Computed values

When MoTiSe4 in P-6m2 (at 6 GPa) is calculated with rev-vdW-DF2, the cell parameter a is 3.312 Å, the unit-cell parameter c is 12.07 Å, the mass per unit volume is 6.660 g/cc, the mean nearest-neighbour (NN) spacing is 2.520 Å and the avg. NN distance at the Se site (3 neighbors) is 2.520 Å.

We ran DFT-PBEsol on Pb3ZrNb2O9 in Cmmm and found that its D(E) averaged from about 0.4 eV below to about 0.4 eV above EF is 0.317 states/eV per atom.

When chalcopyrite copper indium sulfide in I-42d (-0.75% uniaxial strain along [110]) is calculated with DFT-PBEsol, the mean transverse strain ε_trans is 0.255 %.

When molybdenum mononitride in P63/mmc (+1.8% shear strain between [1-100] and [0001]) is calculated with PET-MAD-S 1.6 (machine-learned potential), the energy relative to the unstrained structure is 1.719 meV atom⁻¹ and the shear stress σs is 3.064 GPa.

When AlIn2As3 in P3m1 is calculated with DFT-PBE, the E_form is -0.3 eV/atom.

When AlCuTi2 in P4/mmm (on the lattice of Pt2CuAl) is calculated with DFT-PBE, the basal-plane resistivity scaling figure of merit (ρ0λ) is 8.667 10⁻¹⁶ Ω m² and the ρλ figure of merit for c-axis transport is 15.36 10⁻¹⁶ Ω m².

We ran PET-OMat-S (machine-learned potential) on CdKSb in P4/nmm (+3% biaxial strain in the (001) plane) (remark: without LO-TO splitting) and found that its highest Γ-point phonon frequency is 126 cm⁻¹.

We ran DFT-PBEsol on ordered Ga0.5Al0.5P in P3m1 and found that its cell parameter a is 3.847 Å, its unit-cell parameter c is 6.333 Å, its mass per unit volume is 3.245 g/cc, its mean nearest-neighbour (NN) spacing is 2.360 Å, its shortest bond length from Ga to its first coordination sphere is 2.360 Å and its longest Ga–neighbour distance in the first coordination sphere is 2.365 Å.

When InKP2S7 in C2 is calculated with optB88-vdW (remark: doubtful), the hole effective mass (harmonic mean over directions) is 1.117 mₑ.

When ScGe2SbSe5 in P3m1 is calculated with r2SCAN+rVV10, the hole effective mass (harmonic mean over directions) is 0.812 mₑ.

When BiZn in Pbca (+1.5% biaxial strain in the (001) plane) is calculated with DFT-PBEsol, the computed energy gap is 0.0 eV.

When Mg3Sb2 in P-3m1 is calculated with LAK, the G_Hill is 15.12 GPa, the aggregate Young's modulus Y (VRH) is 40.61 GPa, the elastic stiffness constant C11 is 78.61 GPa, the elastic stiffness constant C12 is 37.46 GPa and the elastic stiffness constant C13 is 18.03 GPa. As measured, it has a shear modulus of 15.7 GPa (resonant ultrasound spectroscopy) and a Young's modulus of 41 GPa (approximate value).